Calculated properties

At the DFT-r2SCAN level, Ru2AlSi in Fm-3m shows a modulus of rigidity of 133 GPa and an elastic modulus of 341 GPa.

According to DFT-r2SCAN, Lu₂Y in P6/mmm, No. 191 has an average volume per atom of 30.6 Å^3/atom.

At the DFT-HSE06 level, Ag₃Se₄Ta in P4̄3m, No. 215 shows a formation energy of -0.55 eV atom⁻¹.

At the DFT-r2SCAN level, YCrS3 in Pnma shows a formation energy of -1.70 eV atom⁻¹.

According to DFT-r2SCAN, MgSi in P2₁/m, No. 11 has a ρ(300 K) for 8 nm × 8 nm wire (r2SCAN, SOC-corrected where applicable) of 50.6 μΩ-cm, an electron Drude lifetime τ_D at T = 300 K from r2SCAN, with spin–orbit correction if any of 12.8 fs, an electrical resistivity due to phonon scattering at 77 K in the Ziman approximation, using r2SCAN with any correction for spin-orbit interaction of 4.95 μΩ-cm, a Drude plasma frequency from r2SCAN, SOC-corrected where applicable of 3.15 eV, a relative temperature coefficient of the electron-phonon resistivity, d(ln ρ)/dT, at 300 K of 0.383 % per K and a resistivity along the most resistive direction divided by that along the least resistive (r²SCAN, any spin-orbit correction included) of 2.50.

At the r2SCAN+U level, lead(II) metavanadate in C2/m, No. 12 shows a theoretical electronic band gap of 2.23 eV. In experiments on PbV2O6 (Pnma), the band gap is 2.6 eV.

At the r2SCAN+rVV10 level, As₂Se₃Zn₆ in I4̄m2, No. 119 shows a bulk modulus B of 69 GPa.

At the DFT-HSE06 level, AlS in P63/mmc shows a theoretical direct gap E_g^dir of 3.39 eV, a crystal density of 2.01 g/cm³ and a ΔE vs. competing phases of 1 meV per atom.

According to DFT-r2SCAN, Au₄GaPt₂ in I4/mmm, No. 139 has a magnetization M of 0.00 μ_B/atom.

According to HSE06+D3, I₂Mg₂Te in R3m, No. 160 has a formation energy of -1.13 eV atom⁻¹.

According to DFT-HSE06, F₅GaZn in P1̄, No. 2 (carriers: electrons) (remark: or more) has a smallest HSE06 direct gap between the first and second conduction bands near the band edge of 3 eV.

According to r2SCAN+rVV10, Ge₂SbTe₂ in R3m, No. 160 has an average volume per atom of 28.2 Å^3/atom.

According to r2SCAN+U, MgTiWO6 in P42nm has a crystal density of 6.03 g/cm³ and a ΔE vs. competing phases of 47 meV per atom.

According to r2SCAN, Reuss's bound at 300 K, chalcopyrite-type LiN₂P has a r2SCAN Reuss-averaged bulk modulus at 300 K of 137.5 GPa.

According to r2SCAN+U, BeFeO₄Si in R3, No. 146 has an average volume per atom of 10.7 Å^3/atom.

At the DFT-HSE06 level, Mg₂O₁₂S₃Tl₂ in P2₁3, No. 198 shows a high-frequency dielectric constant of 2.79, a lowest optical phonon frequency ω_opt(Γ) of 35 1/cm and a wavenumber of the highest vibrational mode at the Brillouin zone center with TO–LO splitting of 1251 1/cm.

According to DFT-r2SCAN, the (130) surface of Sc₃Se₂Si in Immm, No. 71 has an electron work function of 3.42 eV.

According to G0W0 from r2SCAN, Ba₂NbO₆Tl in I4/m, No. 87 has an electron complexity factor (G0W0) of 1.9, a G₀W₀ conduction-band effective mass in the light-mass direction of 0.34 m_0, an electron effective mass m* from one-shot GW along the axis of largest mass of 0.36 m_0, an assured n-type complexity factor calculated with G0W0 of 1.9 and an assured electron density-of-states effective mass (G0W0) of 0.53 m_0.

At the DFT-HSE06 level, Ba₂F₆Zn in I4/mmm, No. 139 shows a theoretical direct gap E_g^dir of 8.12 eV.

According to DFT-r2SCAN, CaGa₂N₂ in P6₃/mmc, No. 194 has a modulus of rigidity of 103 GPa and an elastic modulus of 246 GPa.

According to Boltzmann equation in r2SCAN+U, CsCu3O2 in P-3m1 (temperature: 300) has an average lattice thermal conductivity at 300 K from the Boltzmann transport equation with r2SCAN+U of 1.23 W/mK, a minimum over directions of the lattice thermal conductivity κ_l at 300 K from Boltzmann transport using r2SCAN with a Hubbard U correction of 0.49 W/mK, a κ_lat anisotropy ratio (max/min) at 300 K from BTE calculations using r2SCAN with a Hubbard U correction of 3.27, a mean relative phonon linewidth at 300 K (BTE, r2SCAN+U) of 4.04 % and a wave-like tunneling fraction of the lattice thermal conductivity at 300 K from the Boltzmann transport equation with r2SCAN+U of 12.79 %.

According to DFT-r2SCAN, Zr3BeB5 in P2/m has an average volume per atom of 10.7 Å^3/atom.

At the Boltzmann equation in the hybrid HSE06, with Ge's mass set to 47.9 level, Ge₂O₆Ti in P4₂/mnm, No. 136 (temperature: 300, grain: 20, mass of: Ge, mass: 47.9) shows a direction-averaged κ_L (20 nm grains, 300 K, HSE06 phonon BTE, one element's mass modified) of 8.06 W/mK.

According to r2SCAN+rVV10, As₃GeSi₂ in P6₃/mcm, No. 193 has an average volume per atom of 23.1 Å^3/atom.